crystal, space group, case, method, result, expt.
CoAgBi6, R-3, -, HISS+SOC, N(E) within ~0.2 eV of EF 0.492 states/eV per atom, -
A15 Zr3Au, Pm-3n, +3% biaxial strain in the (111) plane, HSE, N(E) within ~0.2 eV of EF 0.606 states/eV per atom, -
CaCu5-type YCo5, -, -1% uniaxial strain along [11-20], GGA-PBEsol, "N(E) within ~0.2 eV of EF 1.562 states/eV per atom; spin polarization ratio near the Fermi energy -76.64 %; largest atomic spin magnetic moment 1.462 Bohr magnetons; E(ε) − E(0) 0.577 meV atom⁻¹; uniaxial stress (+ tensile, − compressive) -1.539 GPa", "unstrained YCo5 (P6/mmm): ordered moment = 1.48 μB (for Co, 290 K, neutron powder diffraction)"
MoTiSSe3, Pm, on the lattice of HfTiSSe3, r²SCAN+rVV10, N(E) within ~0.2 eV of EF 0.420 states/eV per atom; spin polarization ratio near the Fermi energy 94.61 %; largest atomic spin magnetic moment 1.764 Bohr magnetons, -
Nb5Ru, P4/mmm, "+2% biaxial strain in the (001) plane, other dimensions held", r²SCAN, "N(E) within ~0.2 eV of EF 0.785 states/eV per atom; E(ε) − E(0) 18.26 meV atom⁻¹; average in-plane normal stress (+ tensile, − compressive) 8.616 GPa", -
Cu4ZnGa3, R-3m, -, HSE, N(E) within ~0.2 eV of EF 0.231 states/eV per atom, -
HfTa2N, Cmc21, -, OFR2, N(E) within ~0.2 eV of EF 0.564 states/eV per atom, -
WZnAl2, I4/mmm, -, SCAN, N(E) within ~0.2 eV of EF 0.054 states/eV per atom, -
PdCoNi2B4, Pm, -, WC, N(E) within ~0.2 eV of EF 0.519 states/eV per atom, -
Sc4BiSe3, Pmmm, -, r²SCAN, N(E) within ~0.2 eV of EF 0.561 states/eV per atom, -
Pt3PdCo4, P4mm, spins ferromagnetic, PBEsol+SOC, N(E) within ~0.2 eV of EF 1.029 states/eV per atom; largest atomic spin magnetic moment 1.839 Bohr magnetons; magnitude of the largest atomic orbital magnetic moment 0.078 Bohr magnetons, -
Hf2CoCu3Al2, P3m1, -0.8% uniaxial strain along [11-20], HSE, "N(E) within ~0.2 eV of EF 0.402 states/eV per atom; E(ε) − E(0) 0.499 meV atom⁻¹; uniaxial stress (+ tensile, − compressive) -1.478 GPa", -